DFT results

Formula & Symmetry & Functional & Result & expt. \\
\hline
FeO$_6$Sr$_2$Ta & P2$_1$/c & r2SCAN+U & maximum local magnetic moment 4.03 μ_B; saturation magnetisation μ_0M_s 0.00 T; energy of the lowest non-ferromagnetic order relative to the ferromagnetic state -23 meV per magnetic atom & - \\
petzite (Ag3AuTe2) & - & r2SCAN0 & calculated energy gap 1.5 eV & band gap 0.58 eV (cubic petzite, powder, 300 K, UV-Vis-NIR diffuse reflectance) \\